formula	space group	case	measured	method	remark	result
SrPd₂In	P6₃/mmc, no. 194	uniaxial strain ∥ [112̄0]: +1%	-	WC	-	density of states within about 0.2 eV of the Fermi energy 0.487 states/eV per atom
Zr5Ga	P4/mmm	-	-	HISS	-	density of states within about 0.2 eV of the Fermi energy 0.887 states/eV per atom
antiperovskite Co₄N	-	uniaxial strain ∥ [111]: -2%	Co4N (Pm-3m): ordered moment = 1.43 μB (film, for Co, 300 K, XMCD)	r2SCAN+SOC	-	density of states within about 0.2 eV of the Fermi energy 0.898 states/eV per atom; maximum spin magnetic moment on a single atom 2.081 Bohr magnetons; maximum on-site orbital magnetic moment (absolute value) 0.084 Bohr magnetons
Ta₂TiSi₂C₅	P3m1, no. 156	(112̄0)-plane biaxial strain: -1.5%	-	rMS-RPBEl	-	density of states within about 0.2 eV of the Fermi energy 0.280 states/eV per atom
La₂Ga₃Ge	Pmm2, no. 25	-	-	r2SCAN+SOC	-	density of states within about 0.2 eV of the Fermi energy 0.354 states/eV per atom
Hf₃ZrO	Pm3̄m, no. 221	-	-	r²SCAN	-	density of states within about 0.2 eV of the Fermi energy 0.641 states/eV per atom; G_Hill 82.16 GPa; Hill-averaged Young's modulus 207.0 GPa; elastic constant C11 220.0 GPa; elastic constant C12 105.4 GPa; elastic constant C44 104.6 GPa
Cr₂Co	Fd3̄m, no. 227	ε_biax = -1.5% in the (111) plane, all other strains zero	-	GGA-PBEsol	doubtful: the average over energy may be far from the value at the Fermi level itself, and can even change the other way	density of states within about 0.2 eV of the Fermi energy 1.035 states/eV per atom
LiTl	Pm3̄m, no. 221	-	-	DFT-LDA	-	density of states within about 0.2 eV of the Fermi energy 0.313 states/eV per atom; mean Fermi speed 13.46 10⁵ m/s
AgSn₂	Fm3̄m, no. 225	-	-	MS-B86bl	doubtful	density of states within about 0.2 eV of the Fermi energy 0.508 states/eV per atom; mean Fermi speed 10.64 10⁵ m/s
CdO	Fm-3m	-2.25% biaxial strain in the (110) plane	-	rev-vdW-DF2	-	density of states within about 0.2 eV of the Fermi energy 0.201 states/eV per atom; mean Fermi speed 2.243 10⁵ m/s; E(ε) − E(0) 8.320 meV atom⁻¹; average of the two in-plane principal stresses (tension taken as positive) -4.461 GPa
Ir2Au5	C2/m	-	-	HISS	-	density of states within about 0.2 eV of the Fermi energy 0.383 states/eV per atom
WPtCu	P4/nmm	-	-	AM05	-	density of states within about 0.2 eV of the Fermi energy 0.440 states/eV per atom